Computed values

| Formula | Symmetry | Case | experimental value | Theory | Remark | Result |
|---|---|---|---|---|---|---|
| Co2Ir2Sb4TeSe3 | P1 | - | - | SOGGA | - | average electron effective mass 0.41 m₀ |
| alpha-CaF2 | - | [110]–[001] shear strain: +3.38% | unstrained CaF2 (fluorite, Fm-3m): highest zone-centre phonon 323 cm⁻¹ (single crystal, 300 K, Raman spectroscopy) | r²SCAN | without LO-TO splitting | top zone-centre optical mode 331 cm^-1 |
| Sr3CaN2Br2 | Pm | - | - | GGA-PBEsol | doubtful | harmonic average of the effective mass of holes over crystal directions 2.227 m₀ |
| MoInZn2 | P4/mmm | - | - | r²SCAN+SOC | doubtful | average band velocity magnitude at E_F 5.861 10⁵ m/s |
| Rh3CoGa2 | P-3m1 | - | - | HSE | - | lowest Γ-point phonon frequency excluding acoustic modes (imaginary reported as negative) 146.1 cm^-1 |
| Ca2LaNbO6 | R3 | (0001) plane strained biaxially by +2% | - | MACE-MPA-0 (machine-learned potential) | - | ΔE vs. the undeformed cell 7.990 meV atom⁻¹; average in-plane normal stress (+ tensile, − compressive) 4.273 GPa |
| RuIrCu | P4/nmm | - | - | GGA-PBEsol | - | ΔH_f 0.05 eV per atom |
| AgZnVO4 | I-4 | (100) plane strained biaxially by -0.8% | - | r²SCAN | - | theoretical E_g^dir 2.555 eV |
| Ti5Ag3 | P-4m2 | - | - | PET-OMat-S (machine-learned potential) | - | lowest Γ-point phonon frequency excluding acoustic modes (imaginary reported as negative) 98.69 cm^-1 |
| AlGaSnI6 | R3 | -0.5% axial strain in the [1-100] direction | - | r²SCAN+D3(BJ) | - | volume 40.9 Å3/atom |
| Y3Ir2Cu | P4/mmm | - | - | BLYP | - | theoretical bandgap energy 0.00 eV |
| In2Ga2S3Se | P3m1 | at p = 4.5 GPa | - | r²SCAN50 | - | theoretical E_g^dir 4.395 eV |
| RbTlI2O6 | Pm | - | - | HSE12s | - | average electron effective mass 0.53 m₀ |
| ordered Ba0.75Ca0.25Se | P4/mmm | - | - | LDA | - | harmonic average of the effective mass of holes over crystal directions 0.457 m₀ |
| MgZn2AsClI2 | Pm | - | - | DD-r²SCANH+SOC | - | theoretical bandgap energy 3.36 eV |
| ZrTaMoSi6 | P2 | - | - | BLYP | - | volume 15.7 Å3/atom |
| Hg5STe4 | R3m | - | - | MS-B86bl | - | density of states N(E) averaged over approximately E_F ± 0.2 eV 0.058 states/eV per atom |
| C15 LaRu2 | Fd-3m | - | - | HSE | without LO-TO splitting | top zone-centre optical mode 229 cm^-1 |
| GeMoTe3 | R-3 | - | - | r²SCAN+rVV10 | - | lowest Γ-point phonon frequency excluding acoustic modes (imaginary reported as negative) 66.86 cm^-1 |
| Si3Se4 | Pbam | - | - | r²SCAN | doubtful: the cells may differ in a second way, such as a distortion that only some of them made, so their differences needn't come from the stated change; without LO-TO splitting | top zone-centre optical mode 385 cm^-1 |
| In2SSe2 | Imm2 | - | - | GGA-PBEsol | - | ΔH_f -0.50 eV per atom |
| LiFeBr4 | Cmmm | - | - | GGA-PBEsol | doubtful: it relaxed to a cell whose proportions differ from the given one's by over 8% | volume 24.3 Å3/atom |
| CaGeN | P4/nmm | +3% axial strain in the [001] direction | - | WC | - | lowest Γ-point phonon frequency excluding acoustic modes (imaginary reported as negative) 119.7 cm^-1 |
| Cd2HgZnS4 | Pmm2 | - | - | PET-OMat-S (machine-learned potential) | - | G_H 19.90 GPa; Young's modulus (Voigt–Reuss–Hill average) 53.26 GPa; ν (Hill average) 0.339; longitudinal sound velocity v_l (polycrystalline) 3.959 km s⁻¹; transverse sound velocity v_t of the polycrystalline aggregate 1.956 km s⁻¹; elastic-constant Debye temperature T_D 224.4 K |
| La2Al2SeS3 | Pm | - | - | PET-OMat-S (machine-learned potential) | - | G_H 36.64 GPa; Young's modulus (Voigt–Reuss–Hill average) 90.16 GPa; largest normal-mode wavenumber at the simulation cell's Brillouin-zone center 368.9 cm^-1; ν (Hill average) 0.230; longitudinal sound velocity v_l (polycrystalline) 4.720 km s⁻¹; transverse sound velocity v_t of the polycrystalline aggregate 2.794 km s⁻¹ |
| Cs2AuBr | Fm-3m | - | - | GGA-PBEsol | - | unit cell dimension a 8.442 Å; volumetric mass density 5.991 g/cm³; mean nearest-neighbour distance 3.656 Å |
| Ga5P3As2 | R3m | - | - | r²SCAN | - | ΔH_f -0.49 eV per atom |
| Lu5YO9 | P3m1 | lattice fixed to that of La5YO9 | - | DD-r²SCANH | - | theoretical E_g^dir 5.291 eV |
| Pt3Ir3GeSi2 | P-62m | - | - | PET-OMAD-S (machine-learned potential) | - | lowest Γ-point phonon frequency excluding acoustic modes (imaginary reported as negative) -71.84 cm^-1 |
| CoAgTe4 | P2/m | at p = 0.5 GPa | - | r²SCAN | - | volume 25.5 Å3/atom |
| TiSi2-type RuAl2 | - | (100) plane strained biaxially by +1% | - | MACE-MPA-0 (machine-learned potential) | without LO-TO splitting | top zone-centre optical mode 364 cm^-1 |
| ordered In0.5Al0.5Te | C2/m | - | - | PET-OMAD-S (machine-learned potential) | without LO-TO splitting | top zone-centre optical mode 346 cm^-1 |